Computed values

compound & space group & case & theory & remark & result & experiment \\
\hline
rhombohedral Sn₂SSe & R3̄m & (112̄0) surface plane, 8.3 Å film & DFT (PBE) & - & calculated E_gap 0.79 eV & - \\
In2SeS & P-3m1 & sheet, 1 layer & DFT-LDA & - & calculated E_gap 1.53 eV & - \\
rhombohedral Si₂CGe & R3m & (112̄0) surface plane, 3.5 Å film & DFT (PBE) & - & mean NN distance 1.945 angstrom; slab thickness between the outermost nuclei 2.954 angstrom; shortest nearest-neighbor distance 1.781 angstrom & - \\
hexagonal-diamond Ge & P63/mmc & (11-20) surface, 6.0 Å film, hydrogen-capped & DFT-LDA & - & E_vac − E_CBM 3.28 eV & - \\
orthorhombic W₂Ta & Fmmm & (001) surface plane, 20.4 Å film & DFT (PBE) & - & surface formation energy 3.16 J m⁻² & - \\
rhombohedral CuTa & R3̄m & (101̄0) surface plane, 5.7 Å film & DFT (PBE) & - & mean density of states in a window of roughly ±0.2 eV centred on E_F 0.912 states/eV per atom & - \\
rhombohedral Sr₄SSe₃ & R3̄m & (101̄0) surface plane, 5.0 Å film & DFT (PBEsol) & - & E_vac − E_VBM 3.47 eV & - \\
Sr2CuO3 & Immm & (100) surface, 5.3 Å film & DFT (PBE) & - & calculated E_gap 0.00 eV & bulk Sr2CuO3 (Immm): optical gap = 1.5 eV (roughly, the absorption edge, at an unstated temperature) \\
beta-InSe & P6₃/mmc & P(Se) center, 1 in 16 & PBE0 & - & calculated max. energy gap near E_F 0.736 eV; calculated E_gap (HOMO-LUMO) 0.000 eV & undoped InSe (P63/mmc): band gap = 1.34 eV (single crystal, 17 K, optical absorption edge) \\
α-Si₃N₄ & P31c & O(N) center (site 2 of 4), 1 in 16 & PBE+D3 & doubtful & total magnetization of the cell 0.434 Bohr magnetons; maximum site-projected spin moment 0.036 Bohr magnetons & - \\
D023-Ga₃Zr & I4/mmm & (100) surface plane, 4.0 Å film & DFT (r2SCAN) & doubtful: it includes the strain energy of another functional's geometry & surface formation energy 1.33 J m⁻² & - \\
tetragonal Zn₂AuNi₂Ti & P4mm & (110) surface plane, 4.2 Å film & r2SCAN+rVV10 & - & E_vac − E_F 4.45 eV & - \\